DFT results

At the PBE+U level, GdFe8AsP4 (space group Pmmn) shows a largest atomic spin magnetic moment of 6.930 μB. As measured, unstrained FeCl2 (CdCl2 type, R-3m) has an ordered moment of 4.5 μB (for Fe, extrapolated to 0 K). According to WC, ferrous chloride (space group C2/m, #12) ([010] axis strained uniaxially by +1.5%) (remark: not the ground state) has a largest atomic spin magnetic moment of 3.469 μB. In experiments on AgCrS2 (R3m), the ordered moment is 2.66 μB (for Cr, 1.5 K, neutron powder diffraction). At the DFT (PBE) level, silver chromium disulfide (space group R3̄m, #166) shows a largest atomic spin magnetic moment of 2.761 μB. At the DFT (r2SCAN) level, Bi₃MnO₆ (space group P31c, #159) shows a largest atomic spin magnetic moment of 3.810 μB. At the DFT (LDA) level, Cs3CoBr5 (space group I4/mcm) (+1% biaxial strain in the (001) plane) shows a largest atomic spin magnetic moment of 2.393 μB, an energy relative to the unstrained structure of 0.446 meV per atom and a ⟨σ∥⟩ (tension positive) of 0.203 GPa. According to PBE+U, GdCuPt₆O₈ (space group Pm3̄, #200) has a largest atomic spin magnetic moment of 6.840 μB. At the DFT (r2SCAN) level, LiV₄Fe₃O₁₂ (space group R3̄, #148) shows a largest atomic spin magnetic moment of 3.570 μB. At the DFT (PBE) level, V₂AlO₄ (space group I4₁/amd, #141) shows a largest atomic spin magnetic moment of 1.630 μB. At the PBE+U level, MnHgO2 (space group P63/mmc) shows a largest atomic spin magnetic moment of 3.640 μB. According to PBE+U, Na₄FeF₇ (space group F4̄3m, #216) has a largest atomic spin magnetic moment of 4.450 μB. According to PBE+U, Sr₂Co₂Zn₅F₁₈ (space group P1̄, #2) has a largest atomic spin magnetic moment of 2.790 μB. According to DFT (PBEsol), silver chromite (space group P2/m, #10) has a largest atomic spin magnetic moment of 2.243 μB. At the DFT (r2SCAN) level, HfVO₄ (space group Cmmm, #65) (uniaxial [001] strain of +2.25%, laterally clamped) shows a largest atomic spin magnetic moment of 1.028 μB. Experimentally, ZnCr2Se4 (Fd-3m) has an ordered moment of 3 μB (for Cr, 4.2 K). At the SCAN level, spinel ZnCr₂Se₄ shows a largest atomic spin magnetic moment of 2.833 μB. At the DFT (PBEsol) level, Li4MnCo3O8 (space group R-3m) (-3% biaxial strain in the (0001) plane, other dimensions held) shows a largest atomic spin magnetic moment of 2.212 μB. At the DFT (r2SCAN) level, CoCu₃Al₅ (space group P2/m, #10) (at p = 6 GPa) (remark: doubtful) shows a largest atomic spin magnetic moment of 1.567 μB.